Simulation summary

Ge$_2$NiPd (P2$_1$/m), +3% biaxial strain in the (010) plane by PBEsol → density of states within about 0.2 eV of the Fermi energy 0.356 states/eV per atom, strain energy E$_s$ 7.294 meV per atom, average of the two in-plane principal stresses (tension taken as positive) 2.406 GPa
Fe9NiSn2 (Cmmm) by PBEsol → density 8.877 g/cm³, average nearest-neighbor distance 2.538 Å, cell parameter a 5.268 Å, lattice parameter b 15.83 Å, unit cell dimension c 3.583 Å, average of the 12 shortest interatomic distances from the Ni site 2.538 Å
YInGa4Al2N8 (Pm), -1.2% uniaxial strain along [100] by GLLB-SC → electron band mass 0.22 mₑ
GeIrNiSi (Pmn2$_1$), +4.5% shear strain between [010] and [001] by MACE-MPA-0 (machine-learned potential) → strain energy E$_s$ 9.541 meV per atom, shearing stress 4.747 GPa
CdZn4O5 (Cm), +1.6% biaxial strain in the (001) plane, other dimensions held by PBEsol → average nearest-neighbor distance 2.011 Å, minimum first-shell distance around Zn 1.975 Å, longest Zn bond length in the first coordination shell 2.010 Å
strontium gallium tantalate (C2/m) by HSE06@PBE → computed band-gap energy 5.91 eV
AgGaSSe (Pm), -1.5% biaxial strain in the (010) plane by PBE+D3(BJ) → volume per atom 18.6 A^3/atom
AlB5N6 (P-6m2) by LDA (remark: doubtful: it includes the strain energy of another functional's geometry) → heat of formation -1.06 eV atom⁻¹
ScGaAlN3 (P3m1) by r2SCAN (remark: doubtful: it includes the strain energy of another functional's geometry) → heat of formation -1.20 eV atom⁻¹
CuLaO$_4$Sm (I4mm) by MACE-MPA-0 (machine-learned potential) → volume per atom 14.0 A^3/atom
NiSb$_2$Tl (P-4m2) by PBEsol → bulk modulus B 47 GPa
C$_6$Nb$_5$Ta (P-6), +2% biaxial strain in the (0001) plane by r2SCAN → out-of-plane strain normal to (0001) -1.556 %
Cd$_4$S$_2$SeTe (P3m1) by SevenNet-0+D3(BJ) (machine-learned potential) → heat of formation -0.55 eV atom⁻¹
BrCuHgS (Pmma), +1% biaxial strain in the (100) plane by PBE → volume per atom 25.4 A^3/atom [experimental value: unstrained BrCuHgS (Pmma): volume 23.77 Å³/atom (diffraction)]
Fe2PtPd9 (P4/mmm) by EAM (force field) → arithmetic mean of the Voigt and Reuss shear moduli 59.64 GPa, E$_{VRH}$ 162.7 GPa, second-order elastic constant C$_{11}$ 248.8 GPa, second-order elastic constant C$_{12}$ 176.9 GPa, second-order elastic constant C$_{13}$ 176.4 GPa, second-order elastic constant C$_{33}$ 242.0 GPa
Ge$_5$Si (Imm2) by PBEsol (remark: doubtful) → electron band mass 0.12 mₑ